DFT results

Formula  Symmetry  Case  Theory  Remark  Volume [Å³/atom]  measured
monoclinic InNaSTe  Cc, no. 9  -  r²SCAN  -  32  -
orthorhombic Al3FeMn5  Fmm2, no. 42  -  PET-OMat-S (machine-learned potential)  -  11  -
rhombohedral SSc2Te  R3m, no. 160  -1% (11-20) biaxial strain  HSE  -  21  -
monoclinic Ge3O8Si  P2/m, no. 10  -  r²SCAN  -  9  -
orthorhombic Br4NaTl3  Cmmm, no. 65  -  LDA  -  32  -
SnGe2Si5  Pmm2  -1.2% biaxial strain in the (100) plane  GGA-PBEsol  -  22  -
cubic GaNiTa  F-43m, no. 216  +1% (001) biaxial strain  HSE  -  16  -
c-AsB  -  -  PET-MAD-S 1.6 (machine-learned potential)  -  14  volume = 13.63 Å³/atom (diffraction)
orthorhombic MnPd5  Cmmm, no. 65  -  r²SCAN  -  15  -
cubic BaCrO6SrTa  F-43m, no. 216  at a pressure of 6 GPa  MACE-MPA-0 (machine-learned potential)  not the ground state  13  -
orthorhombic O3V2  Immm, no. 71  -  r²SCAN  -  10  O3V2 (R-3c): volume = 9.88 Å³/atom (diffraction)
tetragonal Pb5S4Se  I4/mmm, no. 139  -  BEEF-vdW  -  28  -